At the DFT (PBE) level, a (100) slab of Ti4CN (space group I-4m2) (8.3 Å film) (remark: doubtful: it includes the strain energy of another functional's geometry) shows a surface energy σ of 1.9 J/m².
Measurements on bulk ZnTe (cubic, F-43m) find a band gap of 2.26 eV (300 K). At the HSE06@PBE level, a (110) slab of zincblende zinc telluride (6.6 Å film) shows a calculated minimum direct band gap of 2.544 eV.
At the SCAN level, W2NbC3 (space group Cm) shows an electronic DOS in a window of about ±0.4 eV centered on the Fermi energy of 0.355 states/eV per atom.
At the DFT (PBE) level, neutral Li in an interstitial position in orthorhombic SrCuO2 (32-atom cell, from the pure elements) (remark: doubtful: it includes the strain energy of another functional's geometry) shows an E_form of -1.0 eV.
According to DFT (PBEsol), a (11-20) slab of InGaAsBi (space group R3m) (8.8 Å film) has a valence band maximum below the vacuum level of 4.4 eV.
At the r2SCAN meta-GGA level, Ir2Co3 (space group Immm) shows a net magnetization of 1.2 Bohr magnetons per atom.
According to DFT (PBEsol), Mn-site In in CdMnS2 (space group R3m) (14.3% In) has a lattice parameter a of 4.050 angstrom, a c of 19.48 angstrom, a mean dopant-site bond length (CN = 4) of 2.580 angstrom and a relative variation of the volume per atom of 0.957 %.
Measurements on ZnS (F-43m) find a volume of 20.51 Å³/atom (diffraction). At the PET-OMAD-S+D3(BJ) (machine-learned potential) level, zincblende zinc monosulfide shows a cell volume per atom of 19 Å³ per atom.
At the DFT (PBEsol) level, a neutral As interstitial in Nb2CAs MAX phase (space group P63/mmc) (32-atom cell) shows an electronic DOS in a window of about ±0.4 eV centered on the Fermi energy of 0.387 states/eV per atom.
According to DFT (PBEsol), Ce substituting for La in hexagonal La2O3 (space group P-3m1) (1 in 12) has a ΔE_sub of 0.7 eV.
Experimentally, SnO2 (P42/mnm) has a band gap of 3.8 eV (rutile, powder, UV-vis-NIR diffuse reflectance). According to DFT (PBE), rutile tin(IV) oxide (space group P4_2/mnm) has a calculated minimum direct band gap of 1.073 eV.
At the rSCAN level, a (010) slab of K4HfCS6 (space group Imm2) (17.0 Å film) shows a valence band maximum below the vacuum level of 4.8 eV.
According to rVV10, a (001) slab of B1 aluminium nitride (6.1 Å film) has a surface energy σ of 1.5 J/m².
At the DFT (PBE) level, GaAlPSb (space group P3m1) (remark: without LO-TO splitting) shows a top zone-centre optical mode of 405 1/cm.
According to r2SCAN meta-GGA, a neutral Cl self-interstitial in Ca2AsCl (space group P3m1) (36-atom cell) has a calculated largest energy gap near the Fermi level of 2.181 eV and a calculated occupied-unoccupied gap of 0.000 eV.
According to DFT-LDA, a sheet of Ti2S2TeSe (remark: doubtful) has an electron work function of 5.3 eV.
According to DFT (PBEsol), Cu6Zn (space group R-3m) has an electronic DOS in a window of about ±0.2 eV centered on the Fermi energy of 0.281 states/eV per atom.
According to r2SCAN meta-GGA, In4NP2Sb (space group P-4m2) (remark: doubtful) has an electronic DOS in a window of about ±0.4 eV centered on the Fermi energy of 0.091 states/eV per atom.
According to r2SCAN meta-GGA, Nb2W3Mo2 (space group C2/m) has a calculated bandgap energy of 0.0 eV.
At the optB88-vdW level, a (11-20) slab of CaCuP (space group P6_3/mmc) (4.0 Å film) (remark: doubtful: it includes the strain energy of another functional's geometry) shows a surface energy σ of 1.3 J/m².
At the DFT (PBE) level, the (010) surface of TiMoP2 (space group Imm2) (6.6 Å film) shows an average distance from each atom to its closest neighbor of 2.454 angstrom, a film thickness (nucleus to nucleus) of 5.379 angstrom and a separation of the closest pair of atoms of 2.372 angstrom.
At the r2SCAN+rVV10 level, a (110) slab of tetragonal gadolinium dicarbide (5.2 Å film) (remark: not the ground state) shows an electron work function of 2.5 eV.
At the vdW-DF-cx level, a (10-10) slab of TiPdGe (space group P-62m) (9.5 Å film) shows an electronic DOS in a window of about ±0.2 eV centered on the Fermi energy of 0.857 states/eV per atom.
According to PBE+D3(BJ), Sn-site Bi in 1T-stannic sulfide (under -2.4% of biaxial strain in the (0001) plane, 1 in 9) has a lattice parameter a of 3.579 angstrom, a c of 5.927 angstrom, a mean dopant-site bond length (CN = 6) of 2.679 angstrom and a relative variation of the volume per atom of 0.473 %.